First-principles data

- SnRb2Cl2F2 (space group Pnma, orthorhombic), (001) face: r²SCAN+rVV10 IP 5.34 eV
- AgPd (space group P6_3/mmc, hexagonal), (10-12) face: r2SCAN meta-GGA work function 4.75 eV
- TlRh2Zr2Li2Sb (space group I-42d, tetragonal): r²SCAN+rVV10 B_0 135 GPa
- TiHfZn2N4 (space group Pc, monoclinic): a fit to the RPA's screening (on r²SCAN's bands) inverse screening length 1.45 Å⁻¹
- Nb3Ag2S5F (space group P6_3cm, hexagonal): r²SCAN+rVV10 magnetization M 0.00 μB/atom
- hexagonal zinc(II) sulfide: DD-r²SCANH with spin-orbit coupling theoretical energy gap 4.05 eV; vs experimental value: band gap 3.91 eV (2H, 2 K, gap at Gamma)
- Cu2LaO4 (space group C2/c, monoclinic): Boltzmann equation in the hybrid HSE06 (remark: without scattering by spins, k-mesh untested) ratio of largest to smallest principal lattice thermal conductivity at 300 K from the phonon Boltzmann equation at the HSE06 level 1.34, HSE06-BTE phonon thermal conductivity at 300 K, minimised over all directions 10.03 W/(m·K), κ_l,avg (HSE06, T = 300 K) 11.4 W/(m·K)
- Pd5Rh4Ge (space group P4/m, tetragonal): r2SCAN meta-GGA theoretical energy gap 0.00 eV
- AlGa2P3 (space group P6_3mc, hexagonal), carriers: holes: a model fitted to full electron-phonon transport (PBEsol, on bands fitted to HSE06's, with spin-orbit coupling) maximum p-type power factor (direction-averaged, from a model fitted to full matrix elements) 16 μW/(cm K²)
- Zr9S2 (space group P2_1/c, monoclinic), wavelength: 633, thickness: 10: DFT (PBEsol) ⟨σ_abs⟩/V over the 400–700 nm band for a small sphere in H₂O 13.0 μm² per μm³, ⟨σ_abs⟩/V over the 700–1350 nm band for a small sphere in H₂O 4.0 μm² per μm³, average interband ε_2 from 800 to 2500 nm 57.1
- TiPd2O6 (space group Pnnm, orthorhombic): r²SCAN+U cell volume per atom 10.6 Å³ per atom
- Nb2Zr (space group P4/nmm, tetragonal): r2SCAN meta-GGA r2SCAN Fermi-surface spread of the superconducting gap Δ_k, including any spin-orbit correction 22 %, intrinsic London penetration depth from r²SCAN, with any correction for spin-orbit coupling 56 nm, intrinsic coherence length ξ_0 (r²SCAN, SOC-corrected where applicable) 9 nm, λ_ep⟨(ħω)²⟩ in r²SCAN, including any correction for spin–orbit coupling 325 meV², ω_ln 10.1 meV
- Ca2Ta2O7 (space group Fd-3m): r2SCAN meta-GGA cell volume per atom 12.9 Å³ per atom; vs experimental value: volume 12.67 Å³/atom (diffraction)
- cotunnite hafnium dioxide, (102) face: r2SCAN meta-GGA surface energy 1.49 J m-2
- In5CoTb (space group P4/mmm, tetragonal): r2SCAN meta-GGA B_0 78 GPa
- Ag3PTe4 (space group Pmn21): HSE06 hybrid DFT theoretical energy gap 0.74 eV